Computed values

Calculations on ZnCd3S2Se2 [R3m] with r2SCAN+rVV10 yield a mean atomic volume of 20 Å^3/atom. With r2SCAN+SOC, we obtain for Ca2Rh2Mg [Immm] a mean atomic volume of 21 Å^3/atom. Calculations on CsRbBi2S4 [C2] with PET-OMAD-S (machine-learned potential) yield a mean atomic volume of 34 Å^3/atom. With DFT (LDA), we obtain for rock-salt titanium carbide [Fm-3m] (-1% [111] uniaxial strain) a mean atomic volume of 10 Å^3/atom. Experiment gives unstrained TiC (Fm-3m) a volume of 10.13 Å³/atom (diffraction). Calculations on Sc2InN3 [Immm] (+3% uniaxial strain along [100]) with DFT-PBEsol yield a mean atomic volume of 12 Å^3/atom. With MACE-MPA-0 (machine-learned potential), we obtain for ordered PbS0.25Te0.75 [C2/m] (-0.75% [010] uniaxial strain) a mean atomic volume of 33 Å^3/atom. With DFT-PBEsol, we obtain for Ba2ScO3 [Immm] (-0.75% [001] uniaxial strain) a mean atomic volume of 18 Å^3/atom. Calculations on Rb2SrSnTe4 [I-42m] with DFT-PBEsol yield a mean atomic volume of 37 Å^3/atom. With DFT (LDA), we obtain for Sn2TaSe4Te2 [C2/m] (+1% biaxial strain in the (001) plane) a mean atomic volume of 26 Å^3/atom. Calculations on Nb2V3Al [R-3m] (-1.2% biaxial strain in the (11-20) plane) with PET-OMAD-S (machine-learned potential) yield a mean atomic volume of 15 Å^3/atom. Calculations on Ti2GaSn [I-4m2] with DFT-PBEsol yield a mean atomic volume of 17 Å^3/atom. Calculations on HfTi3N2 [Amm2] with DFT-PBEsol yield a mean atomic volume of 13 Å^3/atom. With DFT-PBEsol, we obtain for gallium vanadate [Fd-3m] a mean atomic volume of 11 Å^3/atom. With r2SCAN+D3(BJ), we obtain for LuAgOS [Cmme] a mean atomic volume of 17 Å^3/atom. With DFT (r2SCAN), we obtain for BaPd2P4 [I4/mmm] a mean atomic volume of 20 Å^3/atom. Calculations on kesterite Ag2ZnSnTe4 (biaxially strained by +0.75% in the (001) plane) with DFT (r2SCAN) yield a mean atomic volume of 32 Å^3/atom. Calculations on Cu2CdSiS2Te2 [Fmm2] (2 GPa) with hybrid DFT (HSE06) yield a mean atomic volume of 23 Å^3/atom. With DFT (r2SCAN), we obtain for Be2Zr [P6/mmm] a mean atomic volume of 14 Å^3/atom. Calculations on MgPb4SSe4 [R3m] with DFT-PBEsol yield a mean atomic volume of 34 Å^3/atom. Calculations on RuRhPtAl3 [Amm2] (biaxially strained by +1.5% in the (001) plane) with hybrid DFT (HSE06) yield a mean atomic volume of 14 Å^3/atom. With DFT (r2SCAN), we obtain for ordered In0.75Ga0.25Sb [Amm2] a mean atomic volume of 34 Å^3/atom. With rVV10, we obtain for La4AsPCl4 [C2/m] a mean atomic volume of 29 Å^3/atom. Calculations on Nb4W3Mo2 [P-3m1] with DFT (r2SCAN) yield a mean atomic volume of 17 Å^3/atom. Calculations on lithium thioindate [I4_1/amd] with DFT (r2SCAN) yield a mean atomic volume of 19 Å^3/atom. Experimentally, LiInS2 (Pna21) has a volume of 22.43 Å³/atom (diffraction).